DFT results

DFT (PBEsol) run on Sn2NiFe (P6/mmm), under an applied pressure of 12 GPa finished: unit-cell edge length a = 5.089 angstrom, c = 8.376 angstrom, density ρ = 9.332 g cm⁻³, avg. NN distance rNN = 2.544 angstrom, shortest bond length from Sn to its first coordination sphere = 2.544 angstrom, distance from tin to the furthest atom in its first coordination sphere = 2.572 angstrom
revTPSS run on PdCd3 (Pm-3m), +3% uniaxial strain along [001], other dimensions held finished: DOS near EF (about ±0.2 eV) = 0.309 states/eV per atom, ⟨vF⟩ = 11.70 10⁵ m/s
DFT (PBEsol) run on InBSeF4 (F-43m) finished: V/N = 13.5 Å³ per atom
DFT (PBEsol) run on SnHfCs4Cl12 (R-3m), (10-10)-plane biaxial strain: +3%, cell clamped out of plane finished: strain energy per atom = 3.226 meV atom⁻¹, average in-plane stress (σxx + σyy)/2 (tensile > 0) = 0.627 GPa
MACE-MPA-0 (machine-learned potential) run on Ag3Ca3PAs2 (P-6) finished: V/N = 21.4 Å³ per atom
BKS (force field) run on α-cristobalite SiO2 (P41212), +0.75% shear strain between [110] and [001] finished: strain energy per atom = 0.165 meV atom⁻¹, τ = 0.534 GPa
PBE+D3(BJ) run on ZrTiSe2Te2 (Pm), in the unit cell of TiPtSe2Te2 (remark: doubtful) finished: DOS near EF (about ±0.2 eV) = 0.358 states/eV per atom
MACE-MPA-0 (machine-learned potential) run on Cd2PbS3 (Cc), P1 atomic arrangement finished: energy relative to the ordered Imm2 structure = -1.223 meV atom⁻¹
DFT (PBE) run on AgNb (P4/mmm) (remark: doubtful: it includes the strain energy of another functional's geometry) finished: heat of formation = 0.27 eV atom⁻¹
DFT (PBEsol) run on CrTaN2 (P3m1), FM ordering finished: heat of formation = -0.72 eV atom⁻¹
DFT (PBEsol) run on C16 FeZr2 finished: V/N = 18.0 Å³ per atom; vs observed: volume 19.01 Å³/atom (diffraction)
DFT (r2SCAN) run on NbP (P63mc) finished: ⟨vF⟩ = 2.620 10⁵ m/s
PET-OMat-S (machine-learned potential) run on Al4ZnNiMn2 (Pmmm) finished: V/N = 13.4 Å³ per atom
DFT (PBEsol) run on AlSb (Cm), P1 before optimization finished: V/N = 23.0 Å³ per atom; vs observed: AlSb (F-43m): volume 28.86 Å³/atom (diffraction)
DFT (PBE) run on GeSi3 (R3m) (remark: without LO-TO splitting) finished: highest phonon wavenumber at q = 0 (without LO–TO splitting) = 482 1/cm; vs observed: Si0.75Ge0.25 (diamond-type random alloy, Fd-3m): highest zone-centre phonon 502 cm⁻¹ (film, 300 K, Raman scattering)
PET-OMat-S (machine-learned potential) run on Rb2Mg2SbBi (P4mm) finished: bulk modulus B = 18 GPa
DFT-LDA run on InMo3S3 (P63/m) finished: density ρ = 6.412 g cm⁻³, avg. NN distance rNN = 2.531 angstrom, unit-cell edge length a = 8.229 angstrom, c = 4.406 angstrom, avg. NN distance at the S site (4 neighbors) = 2.494 angstrom
DFT (PBE) run on Co3Pd5Ni2 (P3m1), at 2.5 GPa finished: ΔV/V0 = -1.348 %
DFT (PBEsol) run on Ge5SiN8 (R-3m), -2.4% uniaxial strain parallel to [1-100] finished: strain energy per atom = 8.381 meV atom⁻¹, σ (uniaxial, tension positive) = -11.35 GPa
SevenNet-l3i5 (machine-learned potential) run on SnPbSc2O6 (P4/mmm) finished: V/N = 14.7 Å³ per atom
HSE06@PBE run on orthorhombic MgGeN2 finished: calculated band gap = 4.29 eV; vs observed: MgGeN2 (Pna21): band gap 4.28 eV (film, optical transmittance)
DFT (PBEsol) run on Sn2ZrS6, ultrathin sheet, strained +1% along both in-plane axes finished: VBM depth below vacuum = 6.71 eV
PW91 run on TiN, -1% uniaxial strain parallel to [001] (remark: without LO-TO splitting) finished: highest phonon wavenumber at q = 0 (without LO–TO splitting) = 534 1/cm
DFT (PBEsol) run on MgCdZn2Te4 (Pm) finished: heat of formation = -0.48 eV atom⁻¹
GW (G0W0 from PBE) run on SrSe (Fm-3m), shear strain of +2.4% between the [001] and [110] directions finished: calculated minimum direct band gap = 3.967 eV; vs observed: unstrained SrSe (Fm-3m): smallest direct gap 4.47 eV (single crystal, optical spectra)
rVV10 run on GeCr2SiSe6 (R3) finished: electron effective mass = 1.25 m0
DFT (PBEsol) run on In4PAs3 (Pmm2), -2.4% isotropic strain within the (001) plane finished: distance from arsenic to the furthest atom in its first coordination sphere = 2.622 angstrom, relative change in the (001) interplanar spacing = 2.650 %
DFT (PBE) run on GaAl2In3Se6, ultrathin sheet, uniaxial strain of +0.75% parallel to the shortest primitive vector (remark: doubtful) finished: VBM depth below vacuum = 6.13 eV
rigid-ion Morse (force field) run on GeO2 (Pa-3), under an applied pressure of 6 GPa finished: V/N = 8.8 Å³ per atom; vs observed: GeO2 (P42/mnm) at ambient pressure: volume 9.26 Å³/atom (diffraction)
DFT-LDA run on Nb3TaCP3 (R3m) (remark: doubtful: it includes the strain energy of another functional's geometry) finished: heat of formation = -0.65 eV atom⁻¹
GLLB-SC run on Al2GaInSe6 (Pm) finished: electron effective mass = 0.31 m0
DFT (PBEsol) run on LaCa2GeP (P4mm) finished: DOS near EF (about ±0.2 eV) = 0.233 states/eV per atom